Calculated properties

Within DFT (PBEsol), FrCsAgInCl6 (F-43m) (remark: doubtful) is found to have a static permittivity of 9.8.
SrSiAs2 (I-42d) was studied in DFT (PBEsol) (remark: doubtful), where its static permittivity equals 19.2.
Sc2BiAsO6 (R3m) was studied in r2SCAN+D3(BJ), where its static permittivity equals 12.4.
Within DFT (PBEsol), CuNaC₂ (P4/mmm) (-1% axial strain in the [100] direction) (remark: doubtful) is found to have a static permittivity of 7.0.
Within DFT (PBEsol), Y₂Se₃ (R-3c) (at the lattice parameters of La₂Se₃) is found to have a static permittivity of 25.9.
SnNa₂F₆ (P-31m) was studied in r2SCAN+D3(BJ)-ATM, where its static permittivity equals 4.6.
Zn₃PbS₄ (P-43m) was studied in DFT (PBEsol), where its static permittivity equals 11.0.
CdN6 (C2) was studied in r2SCAN meta-GGA, where its static permittivity equals 8.3.
Within DFT (PBEsol), ordered Na₀.₅Li₀.₅ScSe₂ (I-4) is found to have a static permittivity of 7.9.
ordered LiScS₀.₅Te₁.₅ (C2) was studied in DFT (PBEsol), where its static permittivity equals 8.7.
ordered Cd₀.₂₅Zn₀.₇₅Te₀.₇₅Se₀.₂₅ (Pmm2) was studied in DFT (PBEsol) (remark: doubtful), where its static permittivity equals 11.9.
SrPdO3 (P6322) was studied in DFT (PBEsol), where its static permittivity equals 11.0.
Within r2SCAN meta-GGA, fergusonite NbLaO₄ (C2/c) (+1% biaxial strain parallel to (010)) is found to have a static permittivity of 22.6. Experiment gives unstrained NbLaO4 (C2/c) a static permittivity of 19.3 (powder, microwave dielectric measurement).
Within PBEsol+U, CuYSe₂ (R-3m) is found to have a static permittivity of 10.4.
Within r2SCAN meta-GGA, TiBi₂ZnO₆ (R3) is found to have a static permittivity of 38.8.
BSb (P6₃mc) was studied in r2SCAN+D3(BJ) (remark: doubtful), where its static permittivity equals 11.0.
Within r2SCAN meta-GGA, ZnGeTeO₆ (P312) is found to have a static permittivity of 12.7.
Within r2SCAN meta-GGA, Mg2CdZnTe2Se2 (Pmm2) is found to have a static permittivity of 8.8.
Mg₂C (Fm-3m) (-1.5% biaxial strain parallel to (001)) was studied in BLYP, where its static permittivity equals 16.8.
MgZnSe2 (Pmma) was studied in DFT (PBEsol), where its static permittivity equals 12.3.
Sb₂ScAlO₆ (R3m) was studied in DFT (PBEsol), where its static permittivity equals 15.3.
NaBrF2 (P63/mmc) (-0.5% uniaxial strain along [0001]) was studied in r2SCAN meta-GGA, where its static permittivity equals 6.3.
HfLi₂K₂Te₄ (C222) was studied in r2SCAN+D3(BJ)-ATM, where its static permittivity equals 9.3.
SnSi₅C₆ (P31m) was studied in DFT (PBEsol), where its static permittivity equals 11.4.
Within DFT (PBEsol), Ba₂B₂S₅ (P1) is found to have a static permittivity of 7.7.
Within r2SCAN meta-GGA, ordered Ga₁.₅In₀.₅S₃ (R3) (remark: doubtful) is found to have a static permittivity of 24.8.
ZrCaP₂O₈ (C2/m) (at the lattice parameters of SrZrP₂O₈) was studied in r2SCAN meta-GGA, where its static permittivity equals 18.9.
CaV2O6 (C2/m) (+1% uniaxial strain along [001], other dimensions held) was studied in DFT (PBEsol) (remark: doubtful: a control may not isolate what it is meant to, or may not be quite as described), where its static permittivity equals 11.2. Experiment gives unstrained CaV2O6 (monoclinic, C2/m) a static permittivity of 10.2 (ceramic, microwave frequency, 95.5% dense).
Within DFT (PBEsol), ordered SrTe₀.₂₅Se₀.₇₅ (R-3m) is found to have a static permittivity of 11.6.
Within r2SCAN meta-GGA, scheelite-type PbWO4 (I41/a) (started as C2/c) is found to have a static permittivity of 23.9. When it is measured, the static permittivity is 21.4 (ceramic, microwave frequency).
CuBa₄LiC₂O₁₀ (I-42m) was studied in DFT (PBEsol), where its static permittivity equals 16.7.
ordered CdBeS₁.₅Se₀.₅ (R3m) was studied in DFT (PBEsol), where its static permittivity equals 9.3.